{"compound": "Hg3Cd4Te6I2", "space_group": "Cm", "method": "r2SCAN+rVV10", "V/N [A^3/atom]": 36}
{"compound": "NiFe2Cl6", "space_group": "C2", "method": "r2SCAN+U+rVV10", "V/N [A^3/atom]": 21}
{"compound": "Ta2Ir5Si", "space_group": "I4/mmm", "method": "r2SCAN", "V/N [A^3/atom]": 15}
{"compound": "Na7GaCr10O20", "space_group": "R3m", "method": "r2SCAN+U", "V/N [A^3/atom]": 10}
{"compound": "Sc4TcRuCdAl", "space_group": "P4/mmm", "method": "r2SCAN", "V/N [A^3/atom]": 19}
{"compound": "gamma-FeO(OH)", "space_group": "Cmc21", "method": "r2SCAN+U+rVV10", "V/N [A^3/atom]": 9, "expt.": "volume 9.32 Å³/atom (diffraction)"}
{"compound": "TiCu3P2", "space_group": "C2/m", "method": "r2SCAN+rVV10", "V/N [A^3/atom]": 14}
{"compound": "CrGe4", "space_group": "Im-3m", "method": "r2SCAN", "V/N [A^3/atom]": 19}
{"compound": "Y2BiO5", "space_group": "P-1", "method": "r2SCAN+rVV10", "V/N [A^3/atom]": 14}
{"compound": "Hf2TeO6", "space_group": "P21/c", "method": "r2SCAN+rVV10", "V/N [A^3/atom]": 12}
{"compound": "Sr3ScTiO6", "space_group": "R-3c", "method": "r2SCANh", "V/N [A^3/atom]": 14}
{"compound": "Li2WTcO6", "space_group": "R3", "method": "r2SCAN+U", "V/N [A^3/atom]": 11}
{"compound": "YFeSc2O6", "space_group": "Pnma", "method": "r2SCAN+U", "V/N [A^3/atom]": 13}
{"compound": "Ge3MoSe6", "space_group": "P-1", "method": "r2SCAN+rVV10", "V/N [A^3/atom]": 26}
{"compound": "Fe2Pd3Zn", "space_group": "Cmmm", "method": "r2SCAN", "V/N [A^3/atom]": 14}
{"compound": "AlV2F9", "space_group": "P-3m1", "method": "r2SCAN+U", "V/N [A^3/atom]": 14}
{"compound": "Li2SrCr2Se5", "space_group": "P-1", "method": "r2SCAN", "V/N [A^3/atom]": 22}
{"compound": "GdCu3O3", "space_group": "Pnna", "method": "r2SCAN", "V/N [A^3/atom]": 14}
{"compound": "Sr2Ti2AsF5", "space_group": "Fmm2", "method": "r2SCAN+U", "V/N [A^3/atom]": 17}
{"compound": "BaSbF5", "space_group": "Pbcm", "method": "r2SCAN+rVV10", "V/N [A^3/atom]": 17, "expt.": "volume 17.44 Å³/atom (diffraction)"}
{"compound": "wurtzite CdTe", "method": "r2SCAN", "V/N [A^3/atom]": 35, "expt.": "CdTe (F-43m): volume 34.01 Å³/atom (diffraction)"}
{"compound": "Er2Mn2Fe15", "space_group": "P63/mmc", "method": "r2SCAN", "V/N [A^3/atom]": 14}
{"compound": "Nb2MoO6", "space_group": "P2/c", "method": "r2SCAN", "V/N [A^3/atom]": 11}
{"compound": "LiSrCl3", "space_group": "Cmcm", "method": "r2SCAN0", "V/N [A^3/atom]": 22}